We ran GGA-PBEsol on the (110) NiCoFe2 surface in Pmmm, No. 47 (slab thickness = 8.1 Å) and found that its workfunction is 5.02 eV. We ran r²SCAN on the (010) Na2SeO4 surface in Fddd, No. 70 (slab thickness = 12.9 Å) and found that its average nearest-neighbour interatomic distance is 1.837 Å, its distance between the top and bottom atomic planes of the slab is 12.05 Å and its shortest interatomic distance is 1.636 Å. We ran GGA-PBEsol on the (110) full-Heusler GaMnCo2 surface (slab thickness = 4.0 Å) and found that its specific surface energy is 2.41 J/m2. We ran GGA-PBE on tellurium-site phosphorus (P_{Te}) in altaite (PbTe) (1 out of 16) and found that its substitution energy E_sub is 1.76 eV. When the (100) surface of MgGeO3 in C2/m (6.2 Å film) is calculated with GGA-PBEsol, the theoretical minimum vertical band gap is 3.632 eV. When bulk MgGeO3 (Pbca) is measured, the optical gap is 5.68 eV (polycrystal, 295 K, diffuse reflectance). We ran PET-OMat-S (machine-learned potential) on the (11-20) surface of CoCu in P-6m2 (4.9 Å film) and found that its specific surface energy is 1.95 J/m2. When the (100) NiCoSi4 surface in C2/m, No. 12 (slab thickness = 12.3 Å) is calculated with GGA-PBEsol, the density of states within about 0.2 eV of the Fermi energy is 0.259 states/eV per atom. We ran GGA-PBEsol on the (100) Os2LuSi2 surface in I4/mmm, No. 139 (slab thickness = 6.2 Å) and found that its specific surface energy is 2.66 J/m2. We ran WC on a 2D sheet of Cr2Si2TeS5 (remark: not the ground state; doubtful: it includes the strain energy of another functional's geometry) and found that its formation enthalpy is -0.53 eV/atom. We ran AM05 on a neutral silicon-site vacancy (V_{Si}) in ZnSiN2 in R-3m, No. 166 (28-atom cell, chemical potentials of the pure elements) (remark: doubtful: it includes the strain energy of another functional's geometry) and found that its ΔEf is 7.90 eV. When Ga6N5P in Cm, No. 8 is calculated with PET-OMat-S (machine-learned potential), the formation enthalpy is -0.37 eV/atom. We ran GGA-PBEsol on the (10-11) surface of FePt2Ni2 in R-3m (4.6 Å film) and found that its density of states within about 0.2 eV of the Fermi energy is 1.266 states/eV per atom, its spin polarization around the Fermi energy is -35.26 % and its maximum spin magnetic moment on a single atom is 2.797 Bohr magnetons. We ran r²SCAN on the (110) 3C-SiC surface (9.2-Å-thick slab passivated with hydrogen) and found that its surface energy γ relative to the bulk crystal and gas-phase H2 is -0.066 J/m2. When the (11-20) Al3Cu4 surface in R-3m, No. 166 (slab thickness = 5.4 Å) is calculated with GGA-PBE, the density of states within about 0.2 eV of the Fermi energy is 0.415 states/eV per atom. When WRbKCl6 in F-43m, No. 216 is calculated with LDA, the density of states within about 0.4 eV of the Fermi energy is 0.720 states/eV per atom. When the (11-20) LaLu surface in P-6m2, No. 187 (slab thickness = 10.6 Å) is calculated with r²SCAN, the density of states within about 0.2 eV of the Fermi energy is 1.698 states/eV per atom. We ran optB88-vdW on MoTiS4 in P-6m2, No. 187 (remark: doubtful) and found that its density of states within about 0.4 eV of the Fermi energy is 0.225 states/eV per atom. When Sc2Zn2AlInO8 in Cm is calculated with GGA-PBEsol (remark: doubtful: the cell and its end members may not have kept one structure), the mixing energy relative to ScZnInO4 and ScZnAlO4 in the R3m structure is -10.34 meV per atom. When the (001) Zr2HfN3 surface in Immm, No. 71 (slab thickness = 9.6 Å) is calculated with GGA-PBEsol, the average nearest-neighbour interatomic distance is 2.190 Å, the distance between the top and bottom atomic planes of the slab is 7.817 Å and the shortest interatomic distance is 2.145 Å. When ScBiO2Se in Cmcm is calculated with HSE (remark: doubtful: it includes the strain energy of another functional's geometry), the mixing energy relative to Bi2O2Se and Sc2O2Se in the I4/mmm structure is 40.78 meV per atom. When a neutral cadmium-on-magnesium antisite defect (Cd_{Mg}) in Sn2CdMgO6 in R3, No. 146 (40-atom cell, chemical potentials of the pure elements) is calculated with PET-OMAD-S (machine-learned potential), the ΔEf is 3.61 eV. We ran LDA on niobium-site tungsten (W_{Nb}) in NbTiSi4 in F222, No. 22 (1 out of 6) and found that its density of states within about 0.4 eV of the Fermi energy is 0.295 states/eV per atom. We ran GGA-PBEsol on the (010) Ti2W3NbC6 surface in C2/m, No. 12 (slab thickness = 4.6 Å) and found that its specific surface energy is 3.33 J/m2. When a neutral oxygen-site vacancy (V_{O}) (site 2 of 4) in NbGaO4 in Pmc21, No. 26 (24-atom supercell) is calculated with PBE0@PBE, the theoretical occupied-unoccupied gap is 2.474 eV. When a neutral hydrogen interstitial (H_{i}) in Al5CuW2 in P4/mmm, No. 123 (32-atom supercell) is calculated with GGA-PBE, the density of states within about 0.4 eV of the Fermi energy is 0.190 states/eV per atom. When Al substituting for Ta in W2CTa in R-3m (1 in 7) is calculated with GGA-PBEsol, the substitution energy E_sub is -0.47 eV. When Ge5C3 in P-43m, No. 215 is calculated with GFN1-xTB (tight binding), the bulk modulus B0 is 121 GPa. When the (11-20) Ni2Co3Ru surface in P3m1, No. 156 (slab thickness = 6.3 Å) is calculated with PET-OMat-S (machine-learned potential), the specific surface energy is 2.47 J/m2. When Pb2TeSe in P4/mmm, No. 123 is calculated with GGA-PBEsol, the cell volume per atom is 30.8 Å^3/atom. We ran HSE06@PBE on 1T-SnS2 and found that its theoretical width of the largest electronic gap close to EF is 2.150 eV and its theoretical occupied-unoccupied gap is 2.150 eV. In experiments on it, the band gap is 2.28 eV (single crystal, p-type, halogen-free vapor transport, 5% excess sulfur). We ran LDA on a 2D sheet of NbNBr in P3m1, No. 156 (thickness of 2 layers) and found that its density of states within about 0.2 eV of the Fermi energy is 1.149 states/eV per atom. When AlHf3C in Cmcm, No. 63 is calculated with r²SCAN, the cell volume per atom is 17.3 Å^3/atom.